Within DFT-HSE06, LiSnN in P63mc is found to have a theoretical minimum direct band gap of 2.37 eV.
Within DFT-r2SCAN, MoS2 in P63/mmc is found to have a theoretical minimum direct band gap of 1.72 eV.
Be2AlF7 in R-3 was studied in DFT-HSE06, where its theoretical minimum direct band gap equals 10.71 eV.
KCdSb in P63/mmc was studied in DFT-HSE06, where its theoretical minimum direct band gap equals 0.83 eV.
LaCd3N3 in P63/m was studied in DFT-HSE06, where its theoretical minimum direct band gap equals 0.52 eV, its ρ equals 6.68 g/cm3 and its E_compound − E_competing phases equals 376 meV per atom.
Li3FeF6 in R3 was studied in DFT-HSE06, where its theoretical minimum direct band gap equals 5.40 eV and its ρ equals 3.16 g/cm3.
NaReO4 in I41/a was studied in DFT-HSE06, where its theoretical minimum direct band gap equals 5.13 eV.
SrZn2P2 in P-3m1 was studied in DFT-r2SCAN, where its theoretical minimum direct band gap equals 1.27 eV. As measured, it has a smallest direct gap of 1.89 eV (powder, diffuse reflectance).
Li2MoO4 in I-42m was studied in DFT-HSE06, where its theoretical minimum direct band gap equals 6.04 eV.
LuHI2 in R3m was studied in DFT-HSE06, where its theoretical minimum direct band gap equals 4.06 eV.
CsAc2CuSe3S in Cmcm was studied in DFT-HSE06, where its theoretical minimum direct band gap equals 2.13 eV.
Na3SeF in Pm-3m was studied in HSE06+D3, where its theoretical minimum direct band gap equals 3.80 eV, its ρ equals 3.29 g/cm3 and its E_compound − E_competing phases equals -11 meV per atom.
Within vdW-DF-cx, TeI in P-3m1 is found to have a theoretical minimum direct band gap of 0.35 eV. In the lab, TeI (α, P-1) shows an optical gap of 1.32 eV (single crystal, 300 K, allowed transition, optical absorption).
RbSbB2O6 in Pmn21 was studied in DFT-HSE06, where its theoretical minimum direct band gap equals 5.27 eV.
Na2PdP2S6 in C2/m was studied in r2SCAN+rVV10, where its theoretical minimum direct band gap equals 1.36 eV.
Na2PbS2 in P-3m1 was studied in DFT-HSE06, where its theoretical minimum direct band gap equals 2.56 eV.